First-principles data

- Cd3Se2S (space group Cmc21): r²SCAN+rVV10 shear modulus G 15 GPa, elastic modulus 40 GPa
- InAlO3 (space group P63/mmc): HSE06 hybrid DFT magnetic moment 0.00 μB per atom
- ZnMnCl4 (space group R-3m): r²SCAN+U+rVV10 bulk modulus 26 GPa
- ferroelectric lithium metatantalate, gap: HSE06, wavelength: 193, period: 100, width: 30, height: 150: an index that was given by hand (remark: with an index that was given by hand) wire-grid polarisation extinction ratio for 193 nm light 30.4 dB, transmission of the wire grid at 193 nm 28 %, thin-film refractive index (n) at λ = 193 nm 3.42, film extinction coefficient at 193 nm 2.24
- Ca5Al6O14 (space group Cmc21): r²SCAN0 computed E_gap 7.19 eV
- RbIrS2 (space group R-3m): r²SCAN+rVV10 computed E_gap 1.48 eV
- Ca3Ge2P4 (space group P21/c): r2SCAN meta-GGA magnetic moment 0.00 μB per atom
- NaCl-type mercury polonide: r2SCAN meta-GGA volume per atom 30.6 Å³ per atom [measured: volume = 30.52 Å³/atom (diffraction)]
- Sn5Te6 (space group C2/m), temperature: 300: HSE06 hybrid DFT (remark: without scattering by electrons; metallic, and in good metals electrons carry most of the heat; the lattice part leaves out scattering by electrons, so may be too high) lattice thermal conductivity along the most conductive direction at room temperature from the Boltzmann transport equation with HSE06 1.30 W/mK, mean phonon thermal conductivity κ_ph at room temperature for isotopically pure material (Boltzmann transport, HSE06) 1.04 W/mK, lattice contribution to the a-axis thermal conductivity at room temperature (HSE06 + BTE) 1.10 W/mK, lattice thermal conductivity along the b axis at room temperature from the Boltzmann transport equation with HSE06 0.96 W/mK, κ_L along c at room temperature (HSE06, phonon BTE) 1.20 W/mK
- Fe2MnGe (space group Fm-3m), (100) surface: r2SCAN meta-GGA E_surf 2.00 J/m²
- Sb2S (space group P-3m1): HSE06 with spin-orbit coupling signed inversion gap at the HSE06 level (positive if normal, negative if inverted) -1.23 eV, HSE06+SOC band gap 0.00 eV, HSE06 topologically non-trivial gap 0.00 eV
- TaV4Sb4 (space group I4/m): r²SCAN+rVV10, for the best-conducting or the mean polarisation (remark: above a zero of ε1 at 0.20 eV that is too damped to count) E_pl of the lowest plasmon mode (best-conducting or average polarization) 18.48 eV
- rock-salt promethium mononitride, (100)-oriented surface: r2SCAN meta-GGA E_surf 0.92 J/m²
- chalcopyrite copper gallium ditelluride (space group I-42d): Boltzmann equation in the hybrid HSE06 HSE06 BTE fraction of phonon thermal conductivity arising from intermode tunneling at room temperature 1.00 %, max/min LTC anisotropy at room temperature (DFT-HSE06 + BTE) 1.05, smallest principal value of the HSE06 BTE lattice thermal conductivity tensor at room temperature 9.78 W/mK, HSE06 mean relative line width of the phonon modes at room temperature from the Peierls-Boltzmann equation 1.10 %, κ_l,avg (HSE06, T = 300 K) 9.9 W/mK [measured: thermal conductivity = 6.7 W/(m K) (300 K, less the electrons' part, lattice part)]
- BiTi8O7 (space group Cmmm), (010)-oriented surface: r2SCAN meta-GGA E_surf 0.86 J/m²
- BaAg2Zn3 (space group P6/mmm): r2SCAN meta-GGA magnetic moment 0.00 μB per atom